{"formula": "PbSiGe2", "sg": "P3m1", "xc": "MACE-MPA-0 (machine-learned potential)", "elastic constant C44 [GPa]": 16.40}
{"formula": "HgPbSSe", "sg": "No. 156", "xc": "DFT (LDA)", "remark": "doubtful: it includes the strain energy of another functional's geometry", "formation energy [eV/atom]": -0.23}
{"formula": "normal spinel Mg2SnO4", "sg": "Fd-3m", "xc": "DFT-PBE", "bulk modulus [GPa]": 140}
{"formula": "La₂ScAlO₆", "sg": "No. 123", "xc": "MACE-MPA-0 (machine-learned potential)", "remark": "without LO-TO splitting", "highest zone-center phonon frequency [cm-1]": 727}
{"formula": "TiSi2O6", "sg": "C222", "case": "-2.4% uniaxial strain along [010], other dimensions held", "xc": "DFT-PBE", "lowest optical phonon at the zone centre (negative if imaginary) [cm⁻¹]": -82.29, "mean electronic relative permittivity": 2.755}
{"formula": "fcc Fe", "sg": "Fm-3m", "experiment": "ordered moment = 0.7 μB (γ (fcc), for Fe, approximate, metastable γ-Fe at low temperature)", "xc": "DFT (LDA)", "remark": "not the ground state", "density of states within about 0.2 eV of the Fermi level [states/eV per atom]": 1.541, "mean Fermi velocity [10⁵ m/s]": 3.948, "largest spin moment on one atom [μB]": 0.001, "spin polarisation near the Fermi level [%]": -5.70}
{"formula": "CoAlO₃", "sg": "No. 148", "case": "at 3 GPa", "xc": "AM05", "volume [Å³/atom]": 8.4}
{"formula": "Fe₂As", "sg": "No. 129", "xc": "DFT-PBE", "net magnetic moment [μB/atom]": 0.00}
{"formula": "VPt2S6", "sg": "C2/m", "xc": "PBE+D3(BJ)", "formation energy [eV/atom]": -0.55}
{"formula": "BN", "sg": "No. 42", "case": "+2% uniaxial strain along [010], other dimensions held", "xc": "GFN1-xTB (tight binding)", "lowest optical phonon at the zone centre (negative if imaginary) [cm⁻¹]": 636.3}
{"formula": "ScSbSeTe₂", "case": "nanosheet, +1% biaxial strain in its plane", "xc": "DFT (LDA)", "remark": "doubtful", "ionization energy [eV]": 5.19}
{"formula": "Si₄CGe₃", "sg": "No. 6", "xc": "PET-MAD-S 1.6 (machine-learned potential)", "volume [Å³/atom]": 18.4}
{"formula": "K2VBiO6", "sg": "P4/mmm", "case": "at 4 GPa", "xc": "DFT-PBEsol", "volume [Å³/atom]": 12.6}
{"formula": "SbNbC2", "sg": "P63mc", "xc": "PET-MAD-S 1.6 (machine-learned potential)", "remark": "doubtful: it relaxed to a cell whose proportions differ from the given one's by over 8%", "lowest optical phonon at the zone centre (negative if imaginary) [cm⁻¹]": 31.67}
{"formula": "MgHgSe2", "sg": "P3m1", "case": "-0.75% uniaxial strain along [1-100]", "xc": "HSE06@PBE", "calculated band gap [eV]": 1.10}
{"formula": "TaMoN", "sg": "P3m1", "experiment": "TaMoN (P4/nmm): volume = 12.34 Å³/atom (diffraction)", "xc": "SevenNet-l3i5 (machine-learned potential)", "volume [Å³/atom]": 12.8}
{"formula": "W₃Mo", "sg": "No. 2", "xc": "PW91", "volume [Å³/atom]": 16.1}
{"formula": "wolframite-type ScTaO₄", "case": "-1.5% uniaxial strain along [001]", "xc": "DFT-PBE", "remark": "doubtful", "mean electron effective mass [m_e]": 1.70}
{"formula": "Ga₂BP₃", "sg": "No. 156", "xc": "DFT-PBEsol", "hole mass (harmonic mean over directions) [m_e]": 0.240}
{"formula": "AgScPt₃O₈", "sg": "No. 160", "xc": "MACE-MPA-0+D3(BJ) (machine-learned potential)", "volume [Å³/atom]": 12.5}
{"formula": "In3As2Sb", "sg": "P3m1", "case": "+1.2% shear strain between [1-100] and [0001]", "xc": "DFT-PBEsol", "mean distance to the nearest neighbour [Å]": 2.678, "shortest distance from As to its first shell of neighbours [Å]": 2.632, "longest distance from As to its first shell of neighbours [Å]": 2.676}
{"formula": "CdZnSeTe", "sg": "P3m1", "case": "+1.6% uniaxial strain along [11-20]", "xc": "DFT-PBEsol", "remark": "without LO-TO splitting", "highest zone-center phonon frequency [cm-1]": 203}
{"formula": "ZrI₄", "sg": "No. 215", "experiment": "ZrI4 (α, orthorhombic): density = 4.85 g/cm³", "xc": "r2SCAN+D3(BJ)", "density [g/cm³]": 4.166, "mean distance to the nearest neighbour [Å]": 2.686, "lattice constant a [Å]": 6.203, "mean distance from the Zr site to its 4 nearest neighbours [Å]": 2.686}
{"formula": "fluorite-type PtGa₂", "xc": "revPBE+SOC", "density of states within about 0.2 eV of the Fermi level [states/eV per atom]": 0.413, "mean Fermi velocity [10⁵ m/s]": 9.466}